First-principles data

formula, symmetry, theory, average volume per atom [A^3/atom], observed
cobalt hafnium zirconium silicide Co4HfZrSi4, "C2/m, monoclinic", MACE-MPA-0 (machine-learned potential), 14, -
Li4AlGa3O8, P1, r2SCAN meta-GGA, 11, -
barium yttrium arsenide BaYAs, "I4/mmm, tetragonal", DFT (PBE), 29, -
Si10GeCSn8, "P1, triclinic", DFT (PBE), 25, -
B2 CoAl, "Pm-3m, cubic", SevenNet-l3i5 (machine-learned potential), 12, -
A-type Lu2O3, -, SevenNet-l3i5 (machine-learned potential), 13, Lu2O3 (I213): volume = 14.02 Å³/atom (diffraction)
Si5C3, "Cm, monoclinic", PET-MAD-S 1.6 (machine-learned potential), 13, -
tin tungsten oxide SnWO5, "Pmc2_1, orthorhombic", DFT (PBEsol), 13, -